DFT results

ordered Cd₀.₇₅Hg₀.₂₅Se in R3m, #160 / DFT (LDA) / cell volume per atom 27.7 Å³/atom
VTa₂NbO₈ in Pm, #6 / DFT-PBEsol / cell volume per atom 11.3 Å³/atom
C54 TiSi₂, at 4.5 GPa / DFT (r2SCAN) / cell volume per atom 13.6 Å³/atom [experiment: TiSi2 (Fddd) at ambient pressure: volume 14.14 Å³/atom (diffraction)]
Y₂AsPO₈ in I4̄m2, #119 / DFT-PBEsol / cell volume per atom 12.5 Å³/atom